formula, space group, case, theory, remark, average volume per atom [Å³/atom], expt.
C₂SiZr, Cm, under 1.5 GPa pressure, PET-OMat-S (machine-learned potential), -, 12.2, -
rhombohedral BiFeO₃, R3c, -2% (101̄0) biaxial strain, GGA-PBE, not the ground state, 12.1, unstrained BiFeO3 (R3c): volume = 12.48 Å³/atom (diffraction)
HfCoCuAl, Pmm2, -, DFT-LDA, -, 13.6, -
BaO₆PbZr₂, Amm2, -, GGA-PBE, -, 15.1, -
alpha-quartz SiO2, P3121, +2% uniaxial strain along [0001], non-SCC DFTB (tight binding), -, 12.5, unstrained SiO2 (P3221): volume = 13.03 Å³/atom (diffraction)
Cu₅In₃O₄, Cm, -, GGA-PBE, -, 16.6, -
1T-SnSe2, P-3m1, -, rVV10, -, 27.0, volume = 25.64 Å³/atom (diffraction)
CeOTe, P3m1, -, GGA-PBE, -, 25.4, -
NbTi₃, Pm3̄m, -, PET-OMAD-S (machine-learned potential), -, 16.9, -
Ba3HfNb2O9, P4/mmm, -, GGA-PBEsol, -, 13.7, -
V2S5, I4/mmm, -, GGA-PBE, -, 29.5, -
CoLa₂O₆Si, P4/mmm, -, GGA-PBEsol, -, 10.7, -
HfS2, I41/amd, -, GGA-PBE, -, 23.9, -
ordered Ge₂.₅Si₁.₅C, R3m, +3% (0001) biaxial strain, GGA-PBEsol, -, 18.1, -
Nb2O5, Pmm2, -0.5% biaxial strain in the (010) plane, SevenNet-0 (machine-learned potential), -, 13.0, unstrained Nb2O5 (C2/c): volume = 11.91 Å³/atom (diffraction)
AsNb, Fm3̄m, -, GGA-PBEsol, -, 17.7, AsNb (I41md): volume = 17.39 Å³/atom (diffraction)
cubic O₃SrTi, -, -, r2SCAN+D3(BJ), -, 11.8, volume = 11.91 Å³/atom (diffraction)
AlB2-type B₂Y, P6/mmm, -, r²SCAN, -, 12.1, volume = 12.12 Å³/atom (diffraction)
α-Cr, -, -, GGA-PBE, -, 11.4, volume = 11.99 Å³/atom (diffraction)
AlGaInP₃, P3m1, -1% (0001) biaxial strain, PET-OMat-S (machine-learned potential), -, 22.3, -
wurtzite AsGa, P6₃mc, -3% (0001) biaxial strain, GFN1-xTB (tight binding), -, 23.0, unstrained AsGa (F-43m): volume = 22.59 Å³/atom (diffraction)
O₅TiW, Pmn2₁, -, r²SCAN, -, 13.2, -
CLuRu₃, Pm3̄m, -2.4% (110) biaxial strain, GGA-PBEsol, -, 13.2, -
KH3F4, R-3c, -, GGA-PBE, -, 13.0, volume = 11.86 Å³/atom (diffraction)